Task: estimate the r2SCAN meta-GGA result for ThCoGe<sub>2</sub> (thorium cobalt germanide) in Cmcm, No. 63.
Answer: density 9.81 g/cm³, energy above competing phases -10 meV/atom, cohesive energy 5.23 eV/atom and states at Fermi level 0.53 per eV per atom

Q: What does G0W0 from r2SCAN give for LaGaTe2 in P21/m (start: r²SCAN)?
A: The least direct gap by G0W0 from r2SCAN is 1.67 eV and the excess of the least direct gap over the band gap by G0W0 from r2SCAN is 0.06 eV.

Task: estimate the r2SCAN meta-GGA result for wadeite (K<sub>2</sub>ZrSi<sub>3</sub>O<sub>9</sub>).
Answer: density 3.10 g/cm³, energy above competing phases -9 meV/atom and cohesive energy 6.19 eV/atom
In the lab, K2ZrSi3O9 (P63/m) shows a density of 3.115 g/cm³ (wadeite).

Task: estimate the r2SCAN meta-GGA result for the (001) face of TaGe (tantalum germanide) in Pnma, No. 62.
Answer: surface energy 1.13 J/m²

Task: estimate the r2SCAN meta-GGA result for Re<sub>2</sub>N (rhenium nitride) in P6<sub>3</sub>/mmc, No. 194.
Answer: spin polarisation of the current, negative for the minority spin 0.00 %, lowest plasma frequency of any direction 4.84 eV, highest plasma frequency of any direction 5.69 eV, resistivity times mean free path 11.0 10⁻¹⁶ Ω m², resistivity times mean free path, along the best axis 10.1 10⁻¹⁶ Ω m² and resistivity times mean free path, along the worst axis 13.1 10⁻¹⁶ Ω m²

Task: estimate the r2SCAN meta-GGA result for Li<sub>2</sub>LaTa<sub>2</sub>O<sub>7</sub> (lithium lanthanum tantalum oxide) in I4/mmm, No. 139.
Answer: density 7.24 g/cm³, energy above competing phases 53 meV/atom, cohesive energy 6.62 eV/atom and states at Fermi level 0.11 per eV per atom

Q: What does HSE06 hybrid DFT give for KN<sub>5</sub> (potassium nitride) in Pnma, No. 62?
A: The calculated least direct gap is 7.53 eV.

Q: What does r2SCAN+U give for GdMn<sub>3</sub>V<sub>4</sub>O<sub>12</sub> (gadolinium manganese vanadium oxide) in Im-3, No. 204?
A: The density is 5.78 g/cm³ and the energy above competing phases is 40 meV/atom.

Q: What does r2SCAN meta-GGA give for the (20-1) face of Sc<sub>4</sub>ZrO (scandium zirconium oxide) in C2/c, No. 15?
A: The surface energy is 1.41 J/m².

Task: estimate the HSE06 hybrid DFT result for BaPbAl<sub>4</sub>O<sub>8</sub> (barium lead aluminum oxide) in Imm2, No. 44.
Answer: net moment 0.00 μB per atom

Q: What does r2SCAN+rVV10 give for CaMgS<sub>2</sub> (calcium magnesium sulfide) in R-3m, No. 166?
A: The net moment is 0.00 μB per atom.

Task: estimate the r2SCAN meta-GGA result for the (11-20) intermetallic CaCu<sub>3</sub>Ga<sub>2</sub> surface in P6/mmm, No. 191.
Answer: work function 3.97 eV

Task: estimate the Boltzmann equation in r2SCAN, with Be's mass set to 65.4 result for Zn<sub>3</sub>BeS<sub>4</sub> (zinc beryllium sulfide) in R3m, No. 160 (temperature: 300, grain: 20, mass of: Be, mass: 65.4).
Answer: mean lattice thermal conductivity at 300 K by the Boltzmann equation in r2SCAN, with one element's mass changed 14.43 W/(m K), lattice thermal conductivity in its best direction at 300 K by the Boltzmann equation in r2SCAN, with one element's mass changed 15.89 W/(m K), lattice thermal conductivity in its worst direction at 300 K by the Boltzmann equation in r2SCAN, with one element's mass changed 13.70 W/(m K), ratio of the best direction's lattice thermal conductivity to the worst's at 300 K by the Boltzmann equation in r2SCAN, with one element's mass changed 1.16, mean lattice thermal conductivity with one isotope of each element at 300 K by the Boltzmann equation in r2SCAN, with one element's mass changed 15.09 W/(m K) and mean width of the phonons, as a share of their frequency, at 300 K by the Boltzmann equation in r2SCAN, with one element's mass changed 1.86 %

Task: estimate the r2SCAN meta-GGA result for MgB2O4 in Pbcn.
Answer: volume 9.7 Å³ per atom

Q: What does r2SCAN+rVV10 give for 1T-PtS<sub>2</sub> in P-3m1, No. 164?
A: The lattice thermal conductivity along a at 300 K by the Boltzmann equation in r2SCAN is 126.89 W/(m K), the lattice thermal conductivity along b at 300 K by the Boltzmann equation in r2SCAN is 126.89 W/(m K), the lattice thermal conductivity along c at 300 K by the Boltzmann equation in r2SCAN is 4.39 W/(m K), the free path beyond which half of the heat is carried at 300 K by the Boltzmann equation in r2SCAN is 191.5 nm, the mean lattice thermal conductivity with one isotope of each element at 300 K by the Boltzmann equation in r2SCAN is 88.26 W/(m K) and the share of the heat-carrying phonons' scattering that is by four-phonon collisions at 300 K by the Boltzmann equation in r2SCAN is 3.8 %.
Experiment gives PtS2 (P-3m1) a thermal conductivity of 85.6 W/(m K) (film, 4 nm, in the basal plane, 295 K, optothermal Raman).

Task: estimate the r2SCAN meta-GGA result for Mn<sub>3</sub>Al<sub>2</sub>B<sub>2</sub> (manganese aluminum boride) in Cmmm, No. 65.
Answer: volume 10.9 Å³ per atom

Task: estimate the r2SCAN meta-GGA result for CaCd2O3 in Cmcm.
Answer: volume 15.6 Å³ per atom

Q: What does r2SCAN+U give for Pr<sub>2</sub>CuFeO<sub>6</sub> (praseodymium copper iron oxide) in P2<sub>1</sub>/c, No. 14 (element: Cu)?
A: The field gradient Vzz at Cu is 0.25 10²¹ V/m², the asymmetry η of the gradient at Cu is 0.35, the quadrupole coupling of ⁶³Cu is 1.31 MHz and the quadrupole resonance frequency of ⁶³Cu is 0.67 MHz.

Q: What does HSE06, on the structure from r2SCAN, of the electrons alone, at long wavelengths give for SrGd2O4 in Pnma?
A: The birefringence in HSE06 is 0.054 and the refractive index in HSE06 is 1.964.

Q: What does GGA-PBEsol give for intermetallic NiSn<sub>2</sub> in Fm-3m, No. 225?
A: The density is 8.27 g/cm³, the energy above competing phases is 2 meV/atom and the states at Fermi level is 0.40 per eV per atom.

Task: estimate the r2SCAN meta-GGA result for the (010) surface of LaMoO4 in C2/c.
Answer: surface energy 0.72 J/m²

Task: estimate the r2SCAN+U result for Ni3(AsO4)2 in Cmce.
Answer: energy of formation -1.42 eV per atom
Measurements on Ni3(AsO4)2 (phase not stated) find a formation enthalpy of -1849.3 kJ/mol, or -1.4744 eV/atom (298.15 K).

Q: What does Boltzmann equation in the hybrid HSE06 give for Mg4VO5 in I4/m?
A: The share of the lattice thermal conductivity that is tunnelling between modes at 300 K by the Boltzmann equation in HSE06 is 1.75 % and the mean width of the phonons, as a share of their frequency, in HSE06 at 300 K is 0.7 %.

Task: estimate the r2SCAN meta-GGA result for ScCu3Al2 in P63/mmc.
Answer: density 5.53 g/cm³, energy above competing phases 36 meV/atom, cohesive energy 4.18 eV/atom and states at Fermi level 0.26 per eV per atom